PET-OMat-S (machine-learned potential) predicts that Li₂CuBi (F4̄3m) has a bulk modulus of 45 GPa.
PBEsol+DMFT gives KPdO₆Br (P312) a largest lasting moment of a d shell in the paramagnet of 0.041 μB and a largest instantaneous moment of a d shell of 1.124 μB.
GGA-PBEsol gives Ca2Mg2AsS2Cl (Imm2) (remark: doubtful) an electron effective mass of 0.46 m_e.
HSE12s gives chalcopyrite ZnSnAs₂ (I4̄2d) a volume of 26 Å³/atom. In experiments on it, the volume is 25.04 Å³/atom (diffraction).
GGA-PBEsol predicts that Al₃B₂NAs₄ (R3m) (keeping the Ga₃B₂NAs₄ lattice) has a density of states within about 0.2 eV of the Fermi level of 0.108 states/eV per atom.
r²SCAN predicts that Zn₃GaAlO₆ (R3m) has a lattice constant a of 3.148 Å, a lattice constant c of 41.54 Å, a density of 5.434 g/cm³ and a mean distance to the nearest neighbour of 1.937 Å.
r2SCAN+rVV10 gives NiInCu2 (I-4m2) a resistivity times mean free path, ρλ (in the basal plane) of 7.761 10⁻¹⁶ Ω m² and a resistivity times mean free path, ρλ (along c) of 6.906 10⁻¹⁶ Ω m².
HSEsol gives CoPt (Pmma) a volume of 14 Å³/atom. Experimentally, CoPt (P4/mmm) has a volume of 13.34 Å³/atom (diffraction).
GGA-PBEsol predicts that theta-Al₂Cu has a formation energy of -0.2 eV/atom. Experimentally, Al2Cu (I4/mcm) has a formation enthalpy of -40.2 kJ/mol (θ).
GGA-PBEsol gives KNa₂InCl₆ (R3̄) (remark: doubtful) a hole mass (harmonic mean over directions) of 4.627 m_e.
HSE predicts that Zr₂HfNbSe₈ (C2/m) (ε_biax = +1% in the (100) plane) has a density of states within about 0.4 eV of the Fermi level of 0.302 states/eV per atom.
HSE gives HfTiSnO₆ (P312) (at p = 4.5 GPa) a theoretical band gap of 3.7 eV.
r²SCAN gives Na3Bi2SbTe6 (C2/m) a formation energy of -0.6 eV/atom.
HSE gives zircon-type HfSiO₄ (remark: without LO-TO splitting) a highest zone-center phonon of 1030 cm-1. When it is measured, the highest zone-centre phonon is 1018 cm⁻¹ (Raman spectroscopy).
MACE-MPA-0+D3(BJ) (machine-learned potential) predicts that CaAgAsO4 (Cmcm) (remark: without LO-TO splitting) has a highest zone-center phonon of 811 cm-1.
r2SCAN+SOC predicts that Ga3BAsSb2P (Pm) has a volume of 22 Å³/atom.